Calculated properties

PET-OMat-S (machine-learned potential) gives cubic ScPtCuGa in F-43m (remark: without LO-TO splitting) a highest zone-center phonon frequency of 238 cm⁻¹.
HSE06 gives rhombohedral RbKSrCr2O8 in R3m (ε_biax = +3% in the (0001) plane) a lattice constant a of 5.917 Å, a lattice constant c of 21.22 Å, a density of 3.439 g/cm³, a mean distance to the nearest neighbour of 1.859 Å, a shortest distance from Cr to its first shell of neighbours of 1.597 Å and a longest distance from Cr to its first shell of neighbours of 1.640 Å.
vdW-DF-C09 predicts that monoclinic BaP3 in P21/c (remark: doubtful) has a hole mass (harmonic mean over directions) of 0.672 m_e.
LDA gives trigonal BaIrPtO6 in P312 (ε_biax = -0.5% in the (0001) plane) a net magnetic moment of 0.10 μB per atom.
HSE06 predicts that tetragonal YGe2 in I41/amd ((001) biaxial strain, ε_∥ = +2%, ε_⊥ = 0) has a density of states within about 0.2 eV of the Fermi level of 0.291 states/eV per atom, an energy relative to the unstrained cell of 9.680 meV/atom and a mean in-plane stress, positive in tension of 3.433 GPa.
HISS predicts that Ti6CO2 in P-31m has a volume of 12.1 Å³ per atom.
SevenNet-l3i5 (machine-learned potential) gives tetragonal Fe4CoNi15 in P4/mmm a volume of 11.0 Å³ per atom.
In the lab, unstrained CaMoO4 (powellite (scheelite type), I41/a) shows a density of 4.256 g/cm³ (298 K, X-ray density, X-ray diffraction). In the lab, unstrained CaMoO4 (scheelite, I41/a) shows a = 5.226, c = 11.43 Å (298 K, X-ray diffraction). PBEsol gives scheelite-type calcium molybdate in I41/a (ε_biax = +2% in the (001) plane) a lattice constant a of 5.314 Å, a lattice constant c of 11.14 Å, a density of 4.222 g/cm³, a mean distance to the nearest neighbour of 1.888 Å, a shortest distance from O to its first shell of neighbours of 1.783 Å and a longest distance from O to its first shell of neighbours of 1.783 Å.
rev-vdW-DF2 predicts that monoclinic InPS in C2/m (remark: without LO-TO splitting) has a highest zone-center phonon frequency of 409 cm⁻¹.
LDA predicts that rhombohedral Ba2CoB2O6 in R-3m (ε_biax = +2.4% in the (0001) plane) has a spin polarisation near the Fermi level of -99.94 % and a largest spin moment on one atom of 2.517 μB.
In experiments on unstrained LaCo2B2 (I4/mmm), the band gap is 0 eV (metallic, no gap). PBEsol gives LaCo2B2 in I4/mmm (-1.5% uniaxial strain along [001]) a calculated band gap of 0.00 eV.
MVS gives tetragonal NpCuSbO in P4/nmm (sheared by +5.4% between the [110] and [001] axes) a density of states within about 0.2 eV of the Fermi level of 0.238 states/eV per atom, a spin polarisation near the Fermi level of 39.78 % and a largest spin moment on one atom of 3.372 μB.
HSE06 predicts that cubic BaSrCaRuO6 in F-43m (remark: not the ground state) has a density of states within about 0.2 eV of the Fermi level of 0.374 states/eV per atom, a spin polarisation near the Fermi level of 100 % and a largest spin moment on one atom of 1.288 μB.
r2SCAN predicts that rhombohedral Cd3Zn2Se2Te3 in R3m (sheared by +2.25% between the [1-100] and [0001] axes) has a hole mass (harmonic mean over directions) of 0.290 m_e, an energy relative to the unstrained cell of 0.712 meV/atom and a shear stress of 0.343 GPa.
PBEsol gives trigonal CdMg5Se6 in P3m1 a bulk modulus of 49 GPa.
DD-r2SCANH gives tetragonal strontium zirconate in I4/mcm (under an applied pressure of 12 GPa) a calculated band gap of 6.30 eV.
LDA predicts that hexagonal NaAuSe in P63/mmc has a shear modulus (Hill average) of 12.62 GPa, a Young's modulus (Hill average) of 34.75 GPa, an elastic constant C11 of 123.8 GPa, an elastic constant C12 of 103.8 GPa, an elastic constant C13 of 19.07 GPa and an elastic constant C33 of 33.40 GPa.
GW (G₀W₀@HSE06) gives hexagonal BaLiBi in P63/mmc (sheared by +3.6% between the [0001] and [1-100] axes) a calculated smallest direct gap of 1.349 eV.
r2SCANh gives rhombohedral LiCa2AgCl6 in R3 (ε_biax = +2% in the (0001) plane) a calculated band gap of 5.05 eV.
MS1 predicts that tetragonal Ni3Zn in I4/mmm has a net magnetic moment of 0.40 μB per atom.
r2SCAN predicts that orthorhombic Fe2Au5Si in Pbam (same cell size and shape as Fe2Rh5Si) has a density of states within about 0.4 eV of the Fermi level of 0.464 states/eV per atom, a spin polarisation near the Fermi level of -44.69 %, a shear modulus (Hill average) of 63.30 GPa, a Young's modulus (Hill average) of 179.3 GPa, a largest spin moment on one atom of 2.900 μB and a Poisson's ratio (Hill average) of 0.416.
PET-OMat-S (machine-learned potential) gives rhombohedral AgPd2Sn4 in R-3m a shear modulus (Hill average) of 17.27 GPa, a Young's modulus (Hill average) of 47.94 GPa, an elastic constant C11 of 89.49 GPa, an elastic constant C12 of 67.96 GPa, an elastic constant C13 of 52.27 GPa and an elastic constant C33 of 117.2 GPa.
PET-MAD-S 1.6 (machine-learned potential) gives Ba2Cu2HfS5 in C2/m a shear modulus (Hill average) of 30.83 GPa, a Young's modulus (Hill average) of 78.49 GPa, a Poisson's ratio (Hill average) of 0.273, a longitudinal speed of sound in a polycrystal of 4.225 km/s, a transverse speed of sound in a polycrystal of 2.361 km/s and an elastic Debye temperature of 278.3 K.
r2SCAN predicts that Rh2CoBi in I4/mmm has a lowest optical phonon at the zone centre (negative if imaginary) of 90.53 cm⁻¹.